Calculated properties

Task: estimate the LDA result for CsZn4BiAs2 in P4/mmm.
Answer: atomic volume 23.6 A^3/atom

Q: What does PBEsol give for Eu2Bi3 in Immm?
A: The atomic volume is 31.8 A^3/atom.

Task: estimate the rVV10 result for NbO2 in No. 8.
Answer: atomic volume 12.6 A^3/atom
Experiment gives NbO2 (I41/a) a volume of 11.68 Å³/atom (diffraction).

Q: What does PBEsol give for Sn2Ni2ScLa in No. 164?
A: The atomic volume is 20.3 A^3/atom.

Q: What does HSE06 give for PbRh5CoMo in No. 47?
A: The atomic volume is 14.2 A^3/atom.

Q: What does PET-OMat-S (machine-learned potential) give for Sn2Zn in No. 12 (remark: doubtful: it relaxed to a cell whose proportions differ from the given one's by over 8%)?
A: The atomic volume is 24.6 A^3/atom.

Q: What does PBEsol give for TiHf2In in No. 123?
A: The atomic volume is 20.2 A^3/atom.

Q: What does r2SCAN+rVV10 give for Zn4NiCuPd6 in No. 139 (remark: doubtful: a missing or small moment may come from starting with too little spin, or none)?
A: The atomic volume is 13.4 A^3/atom.